ordered ZrCoSb₀.₇₅As₀.₂₅ in P-43m
functional: PBE
V/N: 18.3 Å^3/atom

α-Ga
functional: PBEsol
V/N: 19.0 Å^3/atom
experimental value: volume = 19.47 Å³/atom (diffraction)

NbWO₅ in Amm2
functional: PBEsol
V/N: 13.5 Å^3/atom

ordered Sn₀.₂₅Ge₀.₇₅O₂ in Pmmm, biaxially strained by -3% in the (001) plane
functional: rigid-ion Morse (force field)
V/N: 9.6 Å^3/atom

MnFeCoSn in F-43m
functional: PBEsol
V/N: 12.8 Å^3/atom

TiInN₂ in C2/m, +0.5% strain applied along the [010] axis
functional: MACE-MPA-0 (machine-learned potential)
V/N: 11.4 Å^3/atom

RuNi₃Si₈ in C2/m, pressurized to 4.5 GPa
functional: PBEsol
V/N: 13.1 Å^3/atom

La₂Pt₃Pd₃ in P-4m2
functional: PET-OMAD-S (machine-learned potential)
V/N: 17.7 Å^3/atom

MgZnNI in R3m, pressurized to 16 GPa
functional: PBE
V/N: 14.8 Å^3/atom

MnCo₂ in P-3m1, pressurized to 5 GPa
functional: PW91
V/N: 10.2 Å^3/atom

V₆BiN₂ in P312
functional: PET-OMAD-S (machine-learned potential)
V/N: 13.4 Å^3/atom

ZnAlC in F-43m
functional: r²SCAN+SOC
V/N: 12.1 Å^3/atom

ordered Ba₀.₅Sr₀.₅TiO₃ in Fm-3m, -3% strain applied along the [111] axis
functional: PET-OMat-S (machine-learned potential)
V/N: 12.5 Å^3/atom

Au₂PbS₃ in Cc, -0.5% strain applied along the [010] axis
functional: PBE
V/N: 35.0 Å^3/atom

Si₂CGe in R3m
functional: PBEsol
V/N: 14.8 Å^3/atom

ordered In₀.₅Ga₀.₅S in P-3m1, biaxially strained by +0.75% in the (0001) plane
functional: PET-OMAD-S+D3(BJ) (machine-learned potential)
V/N: 22.7 Å^3/atom

ordered AlAs₀.₅Sb₀.₅ in C222, -4.5% strain applied along the [100] axis
functional: PBE
V/N: 26.4 Å^3/atom

YTiZr₂ in P3m1, biaxially strained by -0.5% in the (0001) plane
functional: PBE
V/N: 23.6 Å^3/atom

CdSnHg2S4 in Pmmm
functional: PBEsol
V/N: 20.9 Å^3/atom

ordered Si₀.₅Ge₀.₂Sn₀.₃ in R3m
functional: LDA
V/N: 23.5 Å^3/atom

Li₂CoSi₂O₆ in C2/c
functional: PBE+U
V/N: 11.9 Å^3/atom

rutile GeO₂ in P4₂/mnm, +0.8% strain applied along the [100] axis
functional: PET-MAD-S 1.6 (machine-learned potential)
V/N: 9.3 Å^3/atom
experimental value: unstrained GeO2 (P42/mnm): volume = 9.23 Å³/atom (diffraction)

BaZnOSe in Pm, -3% biaxial strain in the (001) plane
functional: PET-MAD-S 1.6 (machine-learned potential)
V/N: 21.8 Å^3/atom

ZrMoS₂ in Pmm2
functional: MACE-MPA-0 (machine-learned potential)
V/N: 16.0 Å^3/atom

MgGaAlO₄ in Imma, biaxially strained by -1% in the (001) plane
functional: PET-OMAD-S (machine-learned potential)
V/N: 9.9 Å^3/atom

ZnLu₂O₄ in I4/mmm
functional: PBEsol
V/N: 11.9 Å^3/atom

VTa₂CN₂ in P3m1
functional: LDA
V/N: 9.9 Å^3/atom

PtCoSi₂ in Pmc2₁, -2.4% strain applied along the [100] axis
functional: PET-OMat-S (machine-learned potential)
V/N: 13.4 Å^3/atom

Pb7GeO8 in Cm, -1% biaxial strain in the (001) plane
functional: rev-vdW-DF2
V/N: 18.4 Å^3/atom

HgMgSe2 in P3m1, P3m1 order with 25% unlike pairs
functional: PBEsol
V/N: 27.6 Å^3/atom

CaCl₂ in Fm-3m, biaxially strained by +2% in the (001) plane
functional: AM05
V/N: 25.7 Å^3/atom
experimental value: unstrained CaCl2 (Pnnm): volume = 28.09 Å³/atom (diffraction)

Fe₂Ni in I4/mmm
functional: PW91
V/N: 11.6 Å^3/atom